DFT results

compound & symmetry & system & observed & method & remark & result \\
\hline
Fe3Si & Fm-3m & - & ordered moment = 1.2 μB (for Fe) & TPSS & - & near-Fermi-level density of states (DOS, window half-width ≈ 0.2 eV) 0.742 states/eV per atom; average electron speed at the Fermi level 2.501 10⁵ m/s; near-E_F spin polarization -3.81 %; largest atomic spin magnetic moment 2.478 μB \\
orthorhombic Ag3Sb & Pmm2, No. 25 & biaxial ε_∥ = +1%, (001) plane & - & SCAN & - & near-Fermi-level density of states (DOS, window half-width ≈ 0.2 eV) 0.272 states/eV per atom \\
trigonal Ge4SnC3 & P3m1, No. 156 & biaxial ε_∥ = +1.5%, (0001) plane & - & r²SCAN & - & near-Fermi-level density of states (DOS, window half-width ≈ 0.2 eV) 0.195 states/eV per atom \\
Pt3PdGeSi3 & Pm & - & - & r²SCAN+rVV10 & - & near-Fermi-level density of states (DOS, window half-width ≈ 0.2 eV) 0.248 states/eV per atom \\
trigonal NbAlN2 & P-3m1, No. 164 & +2.4% biaxial strain in (0001), no Poisson relaxation & - & GGA-PBE & - & near-Fermi-level density of states (DOS, window half-width ≈ 0.2 eV) 0.293 states/eV per atom; average electron speed at the Fermi level 4.268 10⁵ m/s; strain energy 21.62 meV per atom; average in-plane normal stress (+ tensile, − compressive) 13.86 GPa \\
trigonal Sn4C3Ge & P3m1, No. 156 & - & - & rev-vdW-DF2 & - & near-Fermi-level density of states (DOS, window half-width ≈ 0.2 eV) 0.220 states/eV per atom \\
CoNiCu & I4mm & - & - & GGA-PBEsol & - & near-Fermi-level density of states (DOS, window half-width ≈ 0.2 eV) 0.920 states/eV per atom; average electron speed at the Fermi level 3.103 10⁵ m/s; near-E_F spin polarization -64.64 %; largest atomic spin magnetic moment 1.731 μB \\
orthorhombic MgSc2V2Cd & Cmmm, No. 65 & biaxial ε_∥ = +2.4%, (001) plane & - & LAK & doubtful & near-Fermi-level density of states (DOS, window half-width ≈ 0.2 eV) 0.447 states/eV per atom \\
Ag4Bi & Ccce & - & - & r²SCAN+rVV10 & - & near-Fermi-level density of states (DOS, window half-width ≈ 0.2 eV) 0.301 states/eV per atom \\
LiCdPtSn & F-43m & - & - & r²SCAN & - & near-Fermi-level density of states (DOS, window half-width ≈ 0.2 eV) 0.262 states/eV per atom; average electron speed at the Fermi level 10.09 10⁵ m/s; Voigt–Reuss–Hill shear modulus 29.13 GPa; Hill-averaged Young's modulus 79.40 GPa; elastic modulus C11 110.6 GPa; elastic modulus C12 89.41 GPa \\
hexagonal SiC & P63/mmc, No. 194 & - & - & r²SCAN & - & near-Fermi-level density of states (DOS, window half-width ≈ 0.2 eV) 0.072 states/eV per atom; E − E(P63mc, form 1) 860.7 meV per atom \\
Fe2AlB2 & Cmmm & - & ordered moment = 1.3 μB (for Fe, at 8 K, by neutron diffraction, on a powder) & MS2 & - & near-Fermi-level density of states (DOS, window half-width ≈ 0.2 eV) 0.199 states/eV per atom; near-E_F spin polarization 26.15 %; largest atomic spin magnetic moment 1.473 μB \\